With r²SCAN, we obtain for the (103) surface of tetragonal calcium manganese germanide CaMn2Ge2 (space group I4/mmm, #139) a γ_surf of 0.99 J m⁻².
With r²SCAN, we obtain for a Mg_{i} center in Gd3Ga5O12 garnet (remark: with the framework broken) a binding energy of an extra magnesium atom to the host lattice of -2.26 eV.
With r²SCAN, we obtain for the dilute limit of Cu doping in orthorhombic intermetallic CuAg24Sn7 (space group Imm2, #44) (remark: with the Cu on Ag) a dopant heat of solution ΔH_sol of 0.34 eV, a dissolution energy per dopant atom at saturation of 0.34 eV, a volume change per dopant atom of -5.8 Å^3 and a binding energy of the impurity-vacancy pair of 0.03 eV.
Calculations on tetragonal Cu3AsS4 with HSE yield a computed bandgap energy of 0.73 eV. Experimentally, Cu3AsS4 (I-42m) has a band gap of 1.2 eV.
Calculations on orthorhombic zirconium osmium phosphide ZrOsP (space group Pnma, #62) with r²SCAN yield a V/N of 15.4 Å³ per atom.
With RPBE, we obtain for the (010) surface of orthorhombic CuSe2 (slab: large) an energy of adsorption of OH (GGA-RPBE) of 1.35 eV, an energy of adsorption of OOH (GGA-RPBE) of 4.73 eV and a DFT-RPBE adsorption energy of OH relative to that of OOH of -3.377 eV.
With r²SCAN, we obtain for hexagonal lutetium indium nitride Lu4InN3 (space group P6_3/mmc, #194) a ΔHf of -1.66 eV/atom.
With r²SCAN+rVV10, we obtain for the (101) surface of tetragonal Cd3 O5 Si1 (space group P4/nmm, #129) a γ_surf of 1.15 J m⁻².
With HSE, we obtain for InGaO3 (space group R-3) a computed direct band gap of 3.58 eV and a computed SOC-corrected band gap of 3.42 eV. Experiment gives InGaO3 (β-Ga2O3 type, C2/m) a band gap of 3.3 eV (approximate).
Calculations on the (001) surface of tetragonal tungsten boride W2B (space group I4/mcm, #140) with RPBE yield an energy of adsorption of CO (GGA-RPBE) of -2.06 eV, an energy of adsorption of COOH (GGA-RPBE) of -1.78 eV and a DFT-RPBE adsorption energy of CO relative to that of COOH of -0.28 eV.
Calculations on NbW4Si10 (space group I4/mmm) with GGA-PBEsol yield a G-modulus of 184 GPa and a tensile modulus of 433 GPa.
With r²SCAN+rVV10, we obtain for AgGa2AsSe2 (space group I-4m2) a ΔHf of -0.46 eV/atom.